When FePO4 (Pbca) is measured, the volume is 15.67 Å³/atom (295 K, diffraction). At the r²SCAN+U level, FePO4 in Pbca shows an average volume per atom of 15.9 Å3/atom.
In experiments on Cs2MgCl4 (Pnma), the volume is 34.72 Å³/atom (diffraction). At the r²SCAN+rVV10 level, Cs2MgCl4 in Pnma shows an average volume per atom of 33.2 Å3/atom.
At the r²SCAN+rVV10 level, monoclinic BaO23Se11 in Pm, monoclinic shows a computed band gap Eg of 3.48 eV.
At the r²SCAN+rVV10 level, tetragonal CaI6Sr2 in P4_2/mnm, tetragonal shows an average volume per atom of 45.8 Å3/atom.
According to r²SCAN, monoclinic Na3O6OsTl2 in C2/m, monoclinic has an average volume per atom of 14.1 Å3/atom.
According to r²SCAN, hexagonal AlGdPd has a density of 7.97 g/cm^3, an energy relative to competing phases of 11 meV per atom, an E_coh per atom of 4.76 eV per atom and a total density of states (TDOS) at EF of 0.55 per eV per atom.
At the r²SCAN level, cubic Ga6MgTi in Fm-3m, cubic shows an average volume per atom of 16.3 Å3/atom.
At the r²SCAN+U level, Cs5Co2O7 in P-1 shows a largest atom-resolved magnetic moment of 2.85 Bohr magnetons, a magnetization of 0.00 T and a ferromagnetic stabilization energy relative to the lowest competing magnetic order of -261 meV per magnetic atom.
According to r²SCAN, rhombohedral LiO6TaW in R3, rhombohedral has a density of 7.46 g/cm^3 and an E_coh per atom of 6.49 eV per atom.
At the r²SCAN level, rhombohedral BaO8Sr2V2 in R-3m, rhombohedral shows a density of 4.77 g/cm^3, an energy relative to competing phases of 0 meV per atom and an E_coh per atom of 6.03 eV per atom.
According to r²SCAN+rVV10, trigonal I6NbV in P-31m, trigonal has a density of 5.25 g/cm^3, an energy relative to competing phases of 2 meV per atom and an E_coh per atom of 3.23 eV per atom.
At the r²SCAN level, cubic Ga3Pt4Zn5 in P-43m, cubic shows a density of 10.60 g/cm^3, an E_coh per atom of 3.72 eV per atom and a total density of states (TDOS) at EF of 0.378 per eV per atom.